Computed values

monoclinic Si2GeC (Cm, No. 8), at p = 16 GPa by LAK → density of states N(E) averaged over approximately E_F ± 0.2 eV 0.135 states/eV per atom
La2Au4CdGe (R-3m), +1.6% biaxial strain in the (10-10) plane by PBE (remark: doubtful: the k-mesh, or the interpolation on it, may be too coarse) → density of states N(E) averaged over approximately E_F ± 0.2 eV 0.459 states/eV per atom
tetragonal NiMn2Fe (P4/mmm, No. 123) by LDA → density of states N(E) averaged over approximately E_F ± 0.2 eV 1.353 states/eV per atom, average Fermi velocity 2.705 10⁵ m/s, Hill-averaged shear modulus G_H 178.0 GPa, VRH-averaged elastic modulus E 450.8 GPa, c11 475.5 GPa, c12 260.2 GPa
orthorhombic Co3Mn5N2 (Pmm2, No. 25) by AM05 (remark: doubtful) → density of states N(E) averaged over approximately E_F ± 0.2 eV 0.768 states/eV per atom, spin polarization near the Fermi level 29.30 %, largest on-site spin moment 3.259 μB
hexagonal Ac3Si (P63/mmc, No. 194) by AM05 → density of states N(E) averaged over approximately E_F ± 0.2 eV 1.059 states/eV per atom
NbRh2 (P6422), at 4.5 GPa by PBE → density of states N(E) averaged over approximately E_F ± 0.2 eV 0.904 states/eV per atom
Nb2Cu (P4/mmm) by revPBE → density of states N(E) averaged over approximately E_F ± 0.2 eV 0.716 states/eV per atom, average Fermi velocity 4.365 10⁵ m/s
rutile vanadium dioxide by AM05 → density of states N(E) averaged over approximately E_F ± 0.2 eV 0.509 states/eV per atom, spin polarization near the Fermi level 80.17 %, largest on-site spin moment 0.779 μB
monoclinic AgAu2Co (C2/m, No. 12), -0.8% uniaxial strain parallel to [100] by PBEsol → density of states N(E) averaged over approximately E_F ± 0.2 eV 1.010 states/eV per atom, average Fermi velocity 2.764 10⁵ m/s, spin polarization near the Fermi level -70.71 %, largest on-site spin moment 1.748 μB, strain-induced change in total energy 0.343 meV per atom, uniaxial stress σ (positive in tension) -0.929 GPa
La2PtAuAl6 (Cm), at 1 GPa by PBEsol (remark: doubtful) → density of states N(E) averaged over approximately E_F ± 0.2 eV 0.366 states/eV per atom
half-Heusler NiMnSb (F-43m, No. 216) by revPBE → density of states N(E) averaged over approximately E_F ± 0.2 eV 0.288 states/eV per atom, average Fermi velocity 7.295 10⁵ m/s, spin polarization near the Fermi level 74.08 %, largest on-site spin moment 3.744 μB; vs measured: ordered moment 3.79 μB (for Mn, 15 K, polarized neutron scattering)
L1₁-ordered CuPt by revPBE → density of states N(E) averaged over approximately E_F ± 0.2 eV 0.431 states/eV per atom, average Fermi velocity 7.340 10⁵ m/s
monoclinic SnInAu3 (P2/m, No. 10), constrained to the Au3InBi lattice by PBEsol (remark: doubtful: the k-mesh, or the interpolation on it, may be too coarse) → density of states N(E) averaged over approximately E_F ± 0.2 eV 0.305 states/eV per atom
tetragonal InTi (P4/mmm, No. 123) by PBEsol → density of states N(E) averaged over approximately E_F ± 0.2 eV 0.819 states/eV per atom, average Fermi velocity 3.621 10⁵ m/s
rhombohedral GaInNAs (R3m, No. 160) by PBE → density of states N(E) averaged over approximately E_F ± 0.2 eV 0.281 states/eV per atom
orthorhombic VMnS4 (Cmmm, No. 65) by revPBE → density of states N(E) averaged over approximately E_F ± 0.2 eV 0.676 states/eV per atom, spin polarization near the Fermi level -21.30 %, largest on-site spin moment 1.816 μB